Simulation summary

compound & symmetry & system & experiment & theory & result \\
\hline
BaSrCuO3 & Pmmn & (100) surface, 7.4 Å film & - & HSE06 hybrid DFT & largest spin moment on one atom 0.689 μB \\
diopside (CaMgSi$_{2}$O$_{6}$) & - & - & volume 10.96 Å³/atom (297 K, diffraction) & PET-OMat-S (machine-learned potential) & volume 11 Å³/atom \\